Cd3Mg2S4Se (space group R3m); GGA-PBEsol (remark: doubtful); mean high-frequency relative permittivity 5.638; long-wavelength refractive index n_∞ averaged over polarisation directions 2.374
LaIrSiO (space group P4/nmm); LAK (remark: doubtful: so small a gap may close between the k-points); calculated band-gap energy 0.0 eV
Sr2HfS4 (space group Pbam), +0.5% uniaxial strain along [010]; r2SCAN meta-GGA; average volume per atom 25 A^3/atom
WTiGeSi₃ (space group P4/mmm); r2SCAN meta-GGA; basal-plane ρ_e-ph at room temperature 18.48 μΩ cm; phonon-limited resistivity along the c axis at room temperature 30.65 μΩ cm; electron-phonon coupling strength λ 0.404; electron MFP at room temperature 8.802 nm
Ag₅Cu (space group P3̄m1); GGA-PBEsol; ρλ along the c-axis 8.673 10⁻¹⁶ Ω m²
HfAuCd₂ (space group F4̄3m); HSE06 hybrid DFT (remark: without LO-TO splitting); top zone-centre optical mode 141 1/cm
A15 V₃Al, uniaxial strain ε = -0.75% along [110]; GGA-PBEsol (remark: doubtful: the cells may differ in a second way, such as a distortion that only some of them made, so their differences needn't come from the stated change; without LO-TO splitting); top zone-centre optical mode 370 1/cm
Na2PbOTe (space group P4/mmm); SevenNet-0 (machine-learned potential); bulk modulus B_0 48 GPa
ordered Cd₀.₈Hg₀.₂S₀.₈Se₀.₂ (space group R3m); PET-OMat-S (machine-learned potential); lowest zone-center optical phonon frequency (negative if imaginary) 22.74 1/cm
TiTaWAl (space group Pmmm); r²SCAN+SOC; average volume per atom 16 A^3/atom
Sc₂Si₃ (space group Imm2); rSCAN; enthalpy of formation -0.6 eV atom⁻¹
WPt₂Cu (space group P4/mmm), -1.5% (100) biaxial strain; EAM (force field); average volume per atom 15 A^3/atom
MgCdVO4 (space group Cm); OFR2; maximum site-projected spin moment 0.988 μ_B
L12 Pt₃Pb (space group Pm3̄m); GGA-PBEsol; calculated band-gap energy 0.0 eV
orthorhombic WSnO₄; PET-OMAD-S (machine-learned potential) (remark: without LO-TO splitting); top zone-centre optical mode 944 1/cm; vs experiment: highest zone-centre phonon = 778 cm⁻¹ (powder, micro-Raman spectroscopy)
Ag₃Cu₂ (space group Fmmm); vdW-DF-cx; calculated band-gap energy 0.0 eV
HfZrRh2As2 (space group R3m); HSEsol; calculated lowest direct band-gap energy E_dir 1.454 eV
PbSi3Ge4 (space group Pm); PET-OMat-S (machine-learned potential); Voigt–Reuss–Hill shear modulus 38.38 GPa; VRH Young's modulus 94.28 GPa; isotropic Poisson ratio (VRH) 0.228; longitudinal sound velocity v_l (polycrystalline) 4.694 km/s; polycrystalline shear wave velocity 2.786 km/s; θ_D from the mean sound velocity 316.6 K
ordered In₀.₂₅Ga₀.₆₂₅Al₀.₁₂₅N (space group P3m1); HSE06 hybrid DFT; calculated band-gap energy 1.4 eV
Rb2LiBi (space group Cmcm), -2% biaxial strain in the (001) plane; r²SCAN+SOC; strain energy 2.556 meV atom⁻¹; average of the two in-plane principal stresses (tension taken as positive) -0.507 GPa
MgTi₂Ta (space group Cmmm), at the lattice parameters of MgSc₂Ta; r2SCAN meta-GGA; near-Fermi-level density of states (DOS, window half-width ≈ 0.2 eV) 0.844 states/eV per atom; ⟨v_F⟩ 2.484 10⁵ m/s; directionally averaged bare plasma frequency 2.892 eV; ρ_0λ averaged over transport directions 17.57 10⁻¹⁶ Ω m²
ZnPb₃S₂Se₂ (space group Pmm2); HSE06 hybrid DFT; average volume per atom 26 A^3/atom
ordered Sc₀.₂₅Ga₀.₂₅Al₀.₅N (space group Pm), -1% (100) biaxial strain; HSE06 hybrid DFT; calculated band-gap energy 4.5 eV
InAsO4 (space group I41/amd); HSE06 hybrid DFT; calculated lowest direct band-gap energy E_dir 3.860 eV